r2SCAN-L gives cubic SrAg4In [#216] a cell volume per atom of 21.9 A^3/atom.

MACE-MPA-0 (machine-learned potential) gives tetragonal ordered Cd0.2Hg0.4Zn0.4Te [#119] a cell volume per atom of 33.9 A^3/atom.

PET-OMAD-S (machine-learned potential) predicts that BaPdZnGa [Cm] has a cell volume per atom of 23.8 A^3/atom.

SevenNet-0 (machine-learned potential) predicts that ScTi2PdN [I4/mcm] has a cell volume per atom of 14.8 A^3/atom.

PET-OMat-S (machine-learned potential) predicts that tetragonal TiRh2Al3 [#123] has a cell volume per atom of 14.5 A^3/atom.

r²SCAN gives cubic ZrNbAl4 [#216] a cell volume per atom of 16.6 A^3/atom.

SCAN gives ZrO2 [P42/nmc] a cell volume per atom of 11.3 A^3/atom. Experiment gives ZrO2 (P42/nmc) a volume of 11.13 Å³/atom (diffraction).

PET-OMAD-S (machine-learned potential) gives AgCuAl2 [Pmm2] a cell volume per atom of 14.6 A^3/atom.

r2SCAN+D4 predicts that trigonal MgHgZnSe3 [#156] has a cell volume per atom of 25.8 A^3/atom.

PBEsol+D3(BJ) gives tetragonal AlLaZnIn2 [#119] a cell volume per atom of 22.1 A^3/atom.

EAM (force field) gives tetragonal Ta3WMo2 [#123] a cell volume per atom of 16.7 A^3/atom.

r²SCAN gives Sc2Ti2O7 [C2/m] a cell volume per atom of 13.1 A^3/atom.

rVV10 gives monoclinic AsSeCl [#12] (external pressure of 4 GPa) a cell volume per atom of 22.9 A^3/atom.

HISS gives rhombohedral MgRhF6 [#148] a cell volume per atom of 12.9 A^3/atom.

MEAM (force field) predicts that tetragonal Si5C [#119] ((001) in-plane biaxial strain of +0.75%) has a cell volume per atom of 16.9 A^3/atom.

r²SCAN gives orthorhombic ordered In0.5Al0.5P0.5As0.5 [#26] a cell volume per atom of 24.2 A^3/atom.

DFT-LDA gives NaScS2O8 [P-3m1] a cell volume per atom of 12.3 A^3/atom.

HSE predicts that Ti2GeSi3 [Pmm2] has a cell volume per atom of 14.4 A^3/atom.

PET-OMAD-S (machine-learned potential) predicts that rhombohedral Mg2TiGeSe6 [#146] has a cell volume per atom of 22.0 A^3/atom.

r²SCAN gives rhombohedral In2CoNiSb2 [#160] ((10-10) in-plane biaxial strain of +0.5%) a cell volume per atom of 19.7 A^3/atom.

HSE gives orthorhombic HgSnBiP [#24] a cell volume per atom of 31.0 A^3/atom.

PBEsol0 predicts that CaO (burnt lime) ((110) in-plane biaxial strain of -1%) has a cell volume per atom of 13.3 A^3/atom. In experiments on unstrained CaO (Fm-3m), the volume is 13.91 Å³/atom (diffraction).

r²SCAN gives CaZn2P2 [P-3m1] a cell volume per atom of 19.0 A^3/atom. When it is measured, the volume is 19.31 Å³/atom (diffraction).

PBE0 predicts that Ga5Al2P3Sb4 [R3m] (at 3 GPa) has a cell volume per atom of 24.1 A^3/atom.